## rhombohedral LaGaO3 (R-3c)
r²SCAN+D4 results
theoretical min. direct gap: 4.677 eV
experiment: LaGaO3 (Pnma): band gap = 4.4 eV

## Pb$_3$STe$_2$ (I4/mmm), +1.6% (001) biaxial strain
HSE03 results
theoretical min. direct gap: 0.739 eV

## GeTe (germanium(II) telluride), isolated sheet
HSE06 hybrid DFT results
theoretical min. direct gap: 0.978 eV

## Cs1 F6 Rb2 Sc1 (I4/m), +2.4% biaxial strain in the (110) plane
HSE06 hybrid DFT results
theoretical min. direct gap: 8.128 eV

## BiCl$_3$ (bismuth(III) chloride), isolated sheet
HSE06@PBE results
theoretical min. direct gap: 4.348 eV

## BiSbSeTe$_2$, isolated sheet, uniaxial strain of +1.5% parallel to the shortest primitive vector
HSE06@PBE results
theoretical min. direct gap: 1.389 eV

## GaAl2N3 (P3m1)
DFT (PBEsol) results
theoretical min. direct gap: 2.826 eV
experiment: GaAl2N3 (alloy, P63mc): band gap = 4.87 eV (film, optical transmittance and reflectance)

## MgLaLuO$_4$ (I4mm)
HSE06@PBE results
theoretical min. direct gap: 4.831 eV

## TaNbV2O10 (Pm)
r2SCAN meta-GGA results
theoretical min. direct gap: 2.226 eV

## Hf$_3$SnO$_8$ (Pmm2)
revTPSS results
theoretical min. direct gap: 3.108 eV

## xenotime YPO4 (I41/amd), +6.75% shear strain between [100] and [001]
HSE06@PBE results
theoretical min. direct gap: 7.989 eV
experiment: unstrained YPO4 (I41/amd): band gap = 8.1 eV

## brownmillerite barium indium oxide, -1.5% [100] uniaxial strain
DFT (PBE) results
theoretical min. direct gap: 1.141 eV
experiment: Ba2In2O5 (Ima2): optical gap = 2.94 eV (at an unstated temperature, by diffuse reflectance spectroscopy, on a polycrystal)

## CdHgZnSe$_3$ (Imm2), -2.25% [100] uniaxial strain
DFT (PBEsol) results
remark: doubtful: the gap is so narrow that the bands may be crossed or inverted
theoretical min. direct gap: 0.031 eV

## orthorhombic yttrium orthochromite, spins antiparallel between neighbouring (110) planes
HSE06 hybrid DFT results
theoretical min. direct gap: 4.437 eV
largest single-site spin moment (m$_{max}$): 2.842 μB
experiment: YCrO3 (Pnma): ordered moment = 2.96 μB (for Cr, 4.2 K)

## Sr$_2$AsF (P4/mmm)
r2SCAN meta-GGA results
theoretical min. direct gap: 0.398 eV

## Ba$_2$ZrSnO$_6$ (P4/mmm)
DFT (PBE) results
theoretical min. direct gap: 2.456 eV
experiment: BaZr0.5Sn0.5O3 (alloy, Pm-3m): band gap = 4.2 eV (UV-vis diffuse reflectance at room temperature)

## BaBe3O4 (P-62c), on the lattice of SrBe3O4
HSE06 hybrid DFT results
theoretical min. direct gap: 6.082 eV

## Pb$_2$ZrSnO$_6$ (I4/m), 4 GPa
DFT (PBEsol) results
theoretical min. direct gap: 2.339 eV

## MoTe$_2$ (molybdenum(IV) telluride), isolated sheet
HSE06@PBE results
theoretical min. direct gap: 1.698 eV

## Zn$_2$SSe (Cm), [001]–[010] shear strain: +5.4%
DFT-LDA results
theoretical min. direct gap: 1.688 eV

## InGaAs2 (Cm), -2.4% uniaxial strain along [100]
vdW-DF-cx results
remark: doubtful: the gap is so narrow that the bands may be crossed or inverted
theoretical min. direct gap: 0.089 eV
experiment: unstrained Ga0.5In0.5As (alloy, F-43m): band gap = 0.81 eV

## HfTi$_2$SiO$_8$ (C2/m), +2% (001) biaxial strain
mBJ results
theoretical min. direct gap: 2.785 eV

## In2AlSb3 (P3m1)
HSE06@PBE results
theoretical min. direct gap: 0.797 eV

## InAl3O6 (R3)
DFT (PBEsol) results
theoretical min. direct gap: 3.518 eV

## Pb$_2$InVO$_6$ (Pmm2)
LDA+U results
theoretical min. direct gap: 1.526 eV

## CsCdCl3 (Pm-3m), on the lattice of CsCdBr3
MS2 results
theoretical min. direct gap: 2.131 eV
experiment: unstrained CsCdCl3 (P63/mmc): optical gap = 4.75 eV (optical absorption)

## BaSrZr$_2$O$_6$ (Amm2)
HSEsol results
theoretical min. direct gap: 5.103 eV

## K$_2$CaC$_2$O$_6$ (R$\bar{3}$m), -3% equibiaxial strain in (10$\bar{1}$0), other strain components zero
DFT (PBEsol) results
theoretical min. direct gap: 4.453 eV

## SiSn (P6$_3$mc), 2 GPa
HSEsol results
theoretical min. direct gap: 0.762 eV

## quartz-type gallium(III) phosphate
HSE06@PBE results
theoretical min. direct gap: 6.691 eV
experiment: band gap = 7.1 eV

## SnWO$_5$ (I4mm), 1.5 GPa
HSE06@PBE results
theoretical min. direct gap: 4.150 eV

## pyrite-type ZnSe2 (Pa-3)
PBE+D3 results
theoretical min. direct gap: 0.894 eV